DFT results

Q: What does the Hubbard-I limit (on PBEsol, with multiplets scaled to measurement) give for trigonal Ce₂O₂Se [P3̄m1, trigonal]?
A: The f ion's valence in the Hubbard-I limit is 3 and the energy to bring an electron from the filled bands into the f shell, in the Hubbard-I limit is 6.4 eV.

Q: What does the Hubbard-I limit (on PBEsol, with multiplets scaled to measurement) give for Pr2ZnSn4 [Pnma]?
A: The f ion's valence in the Hubbard-I limit is 3 and the energy to bring an electron from the filled bands into the f shell, in the Hubbard-I limit is 2.2 eV.